- In$_2$ZrF$_6$ in C2/m, [100] axis strained uniaxially by -1%: r²SCAN (remark: doubtful: the cell may not be fully relaxed) length of lattice vector c 7.162 Å, crystallographic density D$_x$ 4.159 g/cm3, avg. transverse strain ε$_T$ 0.368 %
- HgIn$_2$Te$_2$Se$_2$ in P2: GGA-PBEsol enthalpy of formation -0.3 eV atom⁻¹
- rutile-type iridium oxide: SevenNet-0 (machine-learned potential) cell volume per atom 11 Å3/atom [measured: volume 10.68 Å³/atom (diffraction)]
- SiPtO$_4$ in I4$_1$md: GGA-PBEsol (remark: without LO-TO splitting) highest-frequency Γ mode without LO–TO splitting 893 1/cm
- BeZnGe$_2$As$_4$ in I$\bar{4}$, under uniaxial strain of +1% in the [110] direction, other dimensions fixed: HSE06 average nearest-neighbor distance ⟨d$_{NN}$⟩ 2.344 Å, minimum first-shell coordination distance d$_{min}$ of As 2.280 Å, distance from As to its farthest first-shell neighbor 2.461 Å
- Ca$_2$AgIn in Fm$\bar{3}$m: SevenNet-0 (machine-learned potential) longitudinal wave speed c$_L$ in a polycrystal 3.495 km s⁻¹, transverse wave speed c$_T$ in a polycrystalline solid 1.734 km s⁻¹, elastic Debye temperature θ$_D$ 191.9 K
- w-boron nitride, [11$\bar{2}$0] axis strained uniaxially by -1.5%: r²SCAN strain energy per atom 4.253 meV atom⁻¹, σ$_{uniaxial}$ (tensile > 0) -14.97 GPa
- Cs$_2$CaBr$_2$I$_2$ in I4/mmm: GGA-PBEsol cell volume per atom 43 Å3/atom
- zinc telluride (ZnTe) in P6$_4$22, biaxial ε$_∥$ = +2.4%, (11$\bar{2}$0) plane: LDA (remark: without LO-TO splitting) highest-frequency Γ mode without LO–TO splitting 193 1/cm [measured: unstrained ZnTe (zinc blende, F-43m): highest zone-centre phonon 177 cm⁻¹ (single crystal, 300 K, off-resonance Raman)]
- LiRbKAs in F$\bar{4}$3m: AM05 enthalpy of formation -0.2 eV atom⁻¹
- Na$_2$HgSiS$_3$Se in Cm, fixed Ag$_2$HgSiS$_3$Se cell: B1WC calculated smallest direct gap 2.609 eV
- Co$_4$P$_4$SeS$_3$ in R3, under biaxial strain of +2.4% in the (10$\bar{1}$0) plane, other dimensions fixed: optB86b-vdW calculated smallest direct gap 1.158 eV
- PtSSe in P2/m: r2SCAN+D3(BJ) calculated band gap 0.3 eV
- magnesium titanate (MgTiO$_3$) in C2/m: PET-MAD-S 1.6 (machine-learned potential) Hill-averaged shear modulus G$_H$ 59.92 GPa, VRH-averaged elastic modulus E 153.3 GPa, Poisson's ratio (Hill) 0.279, longitudinal wave speed c$_L$ in a polycrystal 7.529 km s⁻¹, transverse wave speed c$_T$ in a polycrystalline solid 4.165 km s⁻¹, elastic Debye temperature θ$_D$ 611.1 K [measured: MgTiO3 (R-3): Debye temperature 687 K (from elastic constants, from the density and sound velocities measured by Liebermann); MgTiO3 (ilmenite structure, R-3): longitudinal speed of sound 8.38 km/s (polycrystal), transverse speed of sound 4.49 km/s (polycrystal)]
- PbSnSSe in R3m, +2.4% biaxial strain in the (0001) plane: GGA-PBEsol min. optical phonon freq. at Γ (imag. as negative) -27.77 1/cm
- LaNiCu$_2$ in R3m: GGA-PBEsol bulk resistivity × MFP, directional mean 16.89 10⁻¹⁶ Ω m², product of resistivity and electron mean free path in the ab plane 14.15 10⁻¹⁶ Ω m², c-axis resistivity–mean free path product 27.56 10⁻¹⁶ Ω m², Poisson's ratio (Hill) 0.347, longitudinal wave speed c$_L$ in a polycrystal 4.144 km s⁻¹, transverse wave speed c$_T$ in a polycrystalline solid 2.007 km s⁻¹
- ordered Ba$_{0.75}$Ca$_{0.25}$Se in Cmmm: PET-OMat-S+D3(BJ) (machine-learned potential) bulk modulus B 41 GPa
- Sc3Au2Rh in P4/mmm: r²SCAN crystallographic density D$_x$ 9.483 g/cm3, average nearest-neighbor distance ⟨d$_{NN}$⟩ 2.865 Å, lattice constant a 3.304 Å, length of lattice vector c 10.13 Å, ⟨d$_{NN}$⟩ (Rh site, 8-fold coordination) 2.819 Å
- Pb$_3$HgTe$_4$ in Pm: SevenNet-l3i5 (machine-learned potential) (remark: doubtful: it relaxed to a cell whose proportions differ from the given one's by over 8%) cell volume per atom 44 Å3/atom
- YCuMnGe2 in I-4m2, -0.75% uniaxial strain along [110]: HSE06 min. optical phonon freq. at Γ (imag. as negative) 92.45 1/cm
- chalcopyrite zinc tin nitride, biaxial ε$_∥$ = -1%, (001) plane: r²SCAN cell volume per atom 13 Å3/atom
- Zr$_3$C in R$\bar{3}$c: MACE-MPA-0 (machine-learned potential) min. optical phonon freq. at Γ (imag. as negative) 83.46 1/cm
- SrCdSi in P6$_3$/mmc: GGA-PBEsol bulk modulus B 47 GPa
- In$_2$GaSe$_3$ in C2/m: HSE06+D3(BJ) calculated band gap 1.5 eV
- Si5C3SnGe in Cm: AM05 (remark: doubtful: it includes the strain energy of another functional's geometry) enthalpy of formation 0.1 eV atom⁻¹
- PtCd in P4/nmm: r²SCAN c-axis resistivity–mean free path product 15.20 10⁻¹⁶ Ω m²
- CdGeN2 in I-42d: r²SCAN lattice constant a 4.933 Å, length of lattice vector c 8.638 Å, crystallographic density D$_x$ 6.734 g/cm3, average nearest-neighbor distance ⟨d$_{NN}$⟩ 1.968 Å, minimum first-shell coordination distance d$_{min}$ of N 1.866 Å, distance from N to its farthest first-shell neighbor 1.866 Å
- ZnIn$_2$SnP$_4$ in I$\bar{4}$2m: LDA min. optical phonon freq. at Γ (imag. as negative) 72.58 1/cm
- SrMnIrP$_2$ in I$\bar{4}$m2: HSE06 calculated band gap 0.0 eV
- Sc$_3$PdNi$_2$ in P4/mmm: MACE-MPA-0 (machine-learned potential) (remark: without LO-TO splitting) highest-frequency Γ mode without LO–TO splitting 216 1/cm
- delafossite CuAlO2 in R-3m, +0.8% uniaxial strain along [11-20]: GGA-PBEsol strain energy per atom 0.526 meV atom⁻¹, σ$_{uniaxial}$ (tensile > 0) 2.113 GPa
- PbGe$_6$Si in P3m1: GGA-PBEsol bulk modulus B 60 GPa